First-principles data

Formula & Space group & Theory & Average volume per atom [Å³ per atom] & experimental value \\
\hline
HfTiV₂O₈ & Cm, no. 8 & r2SCAN & 11.9 & - \\
SiC & C2/m, no. 12 & PBEsol & 10.7 & SiC (24-layer polytype, R3m): volume = 10.37 Å³/atom (diffraction) \\
bcc Fe & Im3̄m, no. 229 & EAM (force field) & 11.8 & volume = 11.77 Å³/atom (300 K, diffraction) \\
ZnCd₄HgS₆ & Pm, no. 6 & PBEsol & 23.9 & - \\
NbSe₂ & P6₃/mmc, no. 194 & PBE+D3(BJ) & 21.3 & volume = 21.44 Å³/atom (diffraction) \\
Ga₂NP & R3m, no. 160 & SevenNet-0 (machine-learned potential) & 16.7 & - \\
HfTi₂N₃ & I4/mmm, no. 139 & PBEsol & 10.1 & - \\
Li₃Bi & P6₃/mmc, no. 194 & PET-MAD-S 1.6 (machine-learned potential) & 20.9 & - \\
alpha-quartz GeO2 & P3221 & PBE & 14.4 & volume = 13.53 Å³/atom (diffraction) \\
BaSrTi₂O₆ & R3m, no. 160 & PBEsol & 12.3 & - \\
TaNb₃C₂N₂ & I4/mmm, no. 139 & PBEsol & 10.7 & - \\
NiFe & P-6m2 & MACE-MPA-0 (machine-learned potential) & 11.4 & NiFe (P4/mmm): volume = 11.49 Å³/atom (diffraction) \\
CdHgSeTe & P3m1, no. 156 & Stillinger-Weber (force field) & 30.9 & - \\
In₂GaAlO₆ & R3, no. 146 & MACE-MPA-0 (machine-learned potential) & 11.0 & - \\
Sc₃Ga₂N₅ & Immm, no. 71 & PBE & 10.8 & - \\
K₂AuSb & Cmcm, no. 63 & PBE & 35.2 & - \\